Simulation summary

Crystal; Space group; Functional; Result; expt.
KErP₂S₇; No. 14; r²SCAN shifted to the HSE06 gap; "refractive index at long wavelengths 2.22; electronic permittivity 4.94; refractive index at 589 nm 2.32; birefringence at long wavelengths 0.123; birefringence at 589 nm 0.155; Abbe number 18"; -
Sn₂As₂Se₅; No. 164; r²SCAN+rVV10 shifted to the HSE06 gap; "refractive index at long wavelengths 6.37; electronic permittivity 40.6; refractive index at 589 nm 5.14; birefringence at long wavelengths 0.700; birefringence at 589 nm 1.646; onset of direct absorption at 1 per μm 0.52 eV"; -
Sr₂MgUS₅; No. 36; r²SCAN shifted to the HSE06 gap; "refractive index at long wavelengths 2.24; electronic permittivity 5.00; refractive index at 589 nm 2.37; birefringence at long wavelengths 0.167; birefringence at 589 nm 0.299; onset of direct absorption at 1 per μm 2.46 eV"; -
KTaCl₂F₄; No. 132; r²SCAN shifted to the HSE06 gap; "refractive index at long wavelengths 1.59; electronic permittivity 2.54; refractive index at 589 nm 1.62; birefringence at long wavelengths 0.079; birefringence at 589 nm 0.089; Abbe number 38"; -
NbAsO₄; No. 33; r²SCAN shifted to the HSE06 gap; "refractive index at long wavelengths 2.20; electronic permittivity 4.83; refractive index at 589 nm 2.28; birefringence at long wavelengths 0.109; birefringence at 589 nm 0.116; Abbe number 21"; -
YAlO3; Cmcm; r²SCAN shifted to the HSE06 gap; "refractive index at long wavelengths 1.77; electronic permittivity 3.15; refractive index at 589 nm 1.80; birefringence at long wavelengths 0.007; birefringence at 589 nm 0.007; Abbe number 53"; "YAlO3 (Pnma): refractive index = 1.938 (at 589 nm), size of the birefringence = 0.017 (single crystal, at 589 nm); YAlO3 (orthorhombic distorted perovskite (Pbnm), Pnma): electronic permittivity = 3.677 (single crystal, along a, 300 K, spectroscopic ellipsometry)"
NaFeNbS₃; No. 11; r²SCAN shifted to the HSE06 gap; "refractive index at long wavelengths 3.34; electronic permittivity 11.2; refractive index at 589 nm 3.27; birefringence at long wavelengths 1.116; birefringence at 589 nm 1.312; onset of direct absorption at 1 per μm 1.25 eV"; -
K₂NaRuCl₆; No. 12; r²SCAN+rVV10 shifted to the HSE06 gap; "refractive index at long wavelengths 1.81; electronic permittivity 3.26; refractive index at 589 nm 2.00; birefringence at long wavelengths 0.023; birefringence at 589 nm 0.163; onset of direct absorption at 1 per μm 2.11 eV"; -